Computed values

| Formula | Symmetry | Case | Functional | Remark | Result | observed |
|---|---|---|---|---|---|---|
| La3Si2O7Cl3 | P21 | - | r2SCAN | - | energy above hull 0.0 meV/atom; cohesive energy 6.32 eV/atom; density 4.67 g/cm³ | - |
| barium zinc oxide (BaZnO2) | P3121 | inner-shell 1s electrons of O atoms | HSE06 | - | binding energy from the valence band top 526.44 eV | - |
| Zn4B6O12Se | I-43m | - | r2SCAN | - | largest shear thickness coupling k2 0.0 %; largest clamped film e31f 0.05 C/m²; largest harvesting figure 0 GPa | - |
| MgGaO(BO3) | Pnma | at 600 K | r2SCAN | - | frequency below which heat is carried in 100 nm grains (50%) 105 cm-1; frequency below which heat is carried in 100 nm grains (90%) 395 cm-1 | - |
| MgZrO3 | R3c | - | r2SCAN | signs depend on the cell's orientation | piezoelectric stress coefficient (e15) 0.68 C/m²; piezoelectric stress coefficient (e22) 0.40 C/m²; piezoelectric stress coefficient (e31) -0.61 C/m²; piezoelectric stress coefficient (e33) -0.55 C/m² | - |
| lanthanum yttrium oxide La3Y13O24 | C2 | at 600 K | r2SCAN | - | lattice thermal conductivity (a) 4.1 W/(m K); lattice thermal conductivity (b) 4.0 W/(m K); lattice thermal conductivity (c) 4.2 W/(m K) | - |
| K3CeY2Se6 | C2/m | at 600 K | r2SCAN+rVV10 | - | cubic forces at classical thermal displacements percent of harmonic 28; four phonon percent of heat carrying phonons scattering 16; tunnelling percent of conductivity 16 | - |
| terbium orthoarsenate (TbAsO4) | I41/amd | at 300 K | r2SCAN | - | cubic forces at classical thermal displacements percent of harmonic 14; four phonon percent of heat carrying phonons scattering 5; tunnelling percent of conductivity 3 | - |
| magnesium titanium tin oxide Mg2TiSnO6 | R3 | - | r2SCAN | signs depend on the cell's orientation | piezoelectric stress coefficient (e11) -0.33 C/m²; piezoelectric stress coefficient (e14) 0.02 C/m²; piezoelectric stress coefficient (e15) 0.90 C/m²; piezoelectric stress coefficient (e22) 0.53 C/m²; piezoelectric stress coefficient (e31) 0.04 C/m²; piezoelectric stress coefficient (e33) 0.60 C/m² | - |
| ZnGaAlTe2Se2 | P1 | - | r2SCAN and r2SCAN+rVV10 | signs depend on the cell's orientation | Pockels coefficient (r53) 0.59 pm/V; Pockels coefficient (r42) -0.58 pm/V; Pockels coefficient (r32) 0.58 pm/V; Pockels coefficient (r23) -0.56 pm/V; Pockels coefficient (r51) 0.46 pm/V; Pockels coefficient (r13) 0.44 pm/V | - |
| scandium nitride Sc8N5 | R-3m | - | r2SCAN | - | vibrational free energy (50 K) 62 meV/atom; vibrational free energy (100 K) 61 meV/atom; vibrational free energy (200 K) 54 meV/atom; vibrational free energy (298 K) 39 meV/atom; vibrational free energy (600 K) -43 meV/atom; vibrational free energy (1000 K) -209 meV/atom | - |
| bridgmanite (magnesium metasilicate) | Pnma | n-type conduction | r2SCAN + spin-orbit coupling | - | Seebeck coefficient at 900 K (doping 1e+18 per cm³) -534 μV/K; Seebeck coefficient at 900 K (doping 1e+19 per cm³) -338 μV/K; Seebeck coefficient at 900 K (doping 1e+20 per cm³) -156 μV/K | - |
| Zn2FeRh3O8 | R-3m | - | r2SCAN+U | without LO-TO splitting | highest zone-center phonon 630 cm-1 | - |
| chromium(III) nitride (CrN) | P-6m2 | - | r2SCAN | - | highest mode slope 4.1 cm-1/GPa; highest mode Gruneisen parameter 1.68; least Gruneisen parameter of modes from 50 cm-1 1.68; bulk modulus 223 GPa | CrN (Pnma): bulk modulus 243 GPa (zero-pressure modulus from compression) |
| dilead trioxide (Pb2O3) | Cmcm | positive charge carriers (holes) | r2SCAN + spin-orbit coupling | The undoped crystal's own electrons and holes change the coefficient by 10 μV/K or more up to 10¹⁸ per cm³ at 900 K, and the second set's often at heavier doping and lower temperature too. Those values hang on the gap, and on giving electrons and holes the same relaxation time. r2SCAN usually makes a gap too narrow. HSE06 gives these bands a gap of 1.86 eV | Seebeck coefficient at 600 K (doping 1e+18 per cm³) 783 μV/K; Seebeck coefficient at 600 K (doping 1e+19 per cm³) 584 μV/K; Seebeck coefficient at 600 K (doping 1e+20 per cm³) 388 μV/K; Seebeck coefficient at 600 K (doping 1e+21 per cm³) 203 μV/K | - |
| tin selenide SnSe3 | P21/m | - | r2SCAN+rVV10 | - | formation energy -0.18 eV/atom | - |